{"compound": "monoclinic Li2MoO3(TeO3)", "space_group": "P21/c, No. 14", "system": "geometry optimized with r2SCAN", "method": "G₀W₀@PBE", "calculated energy gap [eV]": 5.1}
{"compound": "cubic HoNiSb", "space_group": "F-43m, No. 216", "system": "geometry optimized with r2SCAN", "method": "DD-r²SCANH", "remark": "4f levels left out", "calculated energy gap [eV]": 0.6, "experiment": "band gap = 0.15 eV (thermal activation gap)"}
{"compound": "gamma-caesium lead iodide", "space_group": "Pnma, No. 62", "method": "SCAN", "calculated energy gap [eV]": 1.9}
{"compound": "yttrium iron garnet (YIG)", "system": "structure optimized with r2SCAN+U", "method": "r²SCAN with its own U and V", "calculated energy gap [eV]": 3.4, "experiment": "band gap = 2.8 eV"}
{"compound": "B1 rubidium bromide", "system": "geometry optimized at the r²SCAN+rVV10 level", "method": "HSE06 with spin-orbit coupling", "calculated energy gap [eV]": 5.4, "experiment": "band gap = 7.4 eV (rocksalt)"}
{"compound": "cotunnite-type lead dibromide", "space_group": "Pnma, No. 62", "system": "geometry optimized at the r²SCAN+rVV10 level", "method": "LAK", "calculated energy gap [eV]": 3.8, "experiment": "band gap = 4.23 eV (from exciton spectrum)"}
{"compound": "orthorhombic Pb3Bi2S6", "space_group": "Cmcm, No. 63", "method": "HSEsol", "calculated energy gap [eV]": 1.0}
{"compound": "beta-germanium monotelluride", "method": "r²SCAN+rVV10, corrected for spin-orbit coupling", "calculated energy gap [eV]": 0.0, "experiment": "GeTe (amorphous): optical gap = 0.5 eV (300 K, photon energy where absorption coefficient is 100 cm-1, optical absorption)"}
{"compound": "yttrium gallium garnet (Y3Ga5O12)", "method": "B3LYP", "calculated energy gap [eV]": 5.5, "experiment": "optical gap = 5.93 eV (8 K, host exciton peak)"}
{"compound": "monoclinic Rb4Ge(P2S6)2", "space_group": "C2/c, No. 15", "method": "PBE0", "calculated energy gap [eV]": 4.1, "experiment": "Rb4Ge(P2S6)2 (monoclinic): band gap = 3.0 eV"}
{"compound": "orthorhombic Ba2SmInSe5", "space_group": "Cmc21, No. 36", "method": "PBE", "remark": "4f levels left out", "calculated energy gap [eV]": 1.1}
{"compound": "orthorhombic EuBiW2O9", "space_group": "Pnma, No. 62", "system": "geometry optimized with r2SCAN", "method": "HSE06", "calculated energy gap [eV]": 2.8}
{"compound": "rocksalt calcium telluride", "space_group": "Fm-3m, No. 225", "method": "rev-vdW-DF2", "calculated energy gap [eV]": 1.5, "experiment": "optical gap = 4.1 eV"}
{"compound": "monoclinic NiP2", "space_group": "C2/c", "method": "B3LYP", "calculated energy gap [eV]": 1.8, "experiment": "band gap = 0.73 eV (optical absorption edge at room temperature)"}
{"compound": "Na2In2GeSe6", "space_group": "Cc", "system": "on the r2SCAN+rVV10 structure", "method": "HSE06", "calculated energy gap [eV]": 2.4, "experiment": "band gap = 2.47 eV (monoclinic)"}
{"compound": "rocksalt tin monotelluride", "space_group": "Fm-3m, No. 225", "method": "HSE06+D3", "calculated energy gap [eV]": 0.0, "experiment": "band gap = 0.2 eV"}
{"compound": "Na2Ti3O7", "space_group": "P21/m", "system": "on the r2SCAN structure", "method": "PBE0", "calculated energy gap [eV]": 5.6, "experiment": "optical gap = 3.7 eV (pristine, undoped, UV-vis diffuse reflectance)"}
{"compound": "KI", "space_group": "Fm-3m", "system": "on the r2SCAN+rVV10 structure", "method": "G₀W₀@HSE06", "calculated energy gap [eV]": 6.8, "experiment": "band gap = 6.2 eV (rocksalt)"}
{"compound": "ilmenite sodium bismuthate(V)", "space_group": "R-3, No. 148", "system": "geometry optimized with r2SCAN", "method": "LC-ωPBE", "calculated energy gap [eV]": 7.7, "experiment": "band gap = 2.6 eV"}
{"compound": "CsYCdSe3", "space_group": "Cmcm", "method": "r²SCANh", "calculated energy gap [eV]": 3.3, "experiment": "optical gap = 2.54 eV (for light along the 11.1 Å axis, at an unstated temperature, by optical absorption, on a single crystal)"}
{"compound": "wurtzite aluminum nitride", "space_group": "P63mc, No. 186", "system": "geometry optimized with r2SCAN", "method": "r²SCAN0", "calculated energy gap [eV]": 6.7, "experiment": "band gap = 6.0 eV (direct)"}
{"compound": "monoclinic indium(III) bromide", "space_group": "C2/m, No. 12", "method": "B3LYP", "remark": "it relaxed far from the starting structure", "calculated energy gap [eV]": 4.1}
{"compound": "karelianite (vanadium trioxide)", "method": "HSE06+D3", "calculated energy gap [eV]": 2.0, "experiment": "V2O3 (C2/c): band gap = 0.6 eV (at an unstated temperature)"}
{"compound": "monoclinic HgSb4S8", "space_group": "C2/c, No. 15", "system": "geometry optimized at the r²SCAN+rVV10 level", "method": "G₀W₀@r²SCAN, plus r²SCAN's shift by spin-orbit coupling", "calculated energy gap [eV]": 1.7, "experiment": "band gap = 1.68 eV (powder, diffuse reflectance absorption edge)"}